When F4 Fe1 Li1 in I4₁md is calculated with HSE06, the volume is 11 Å³ per atom.
We ran r2SCAN+U on MnO (manganese(II) oxide) in R3̄m and found that its volume is 11 Å³ per atom. Measurements on MnO (Fm-3m) find a volume of 10.98 Å³/atom (diffraction).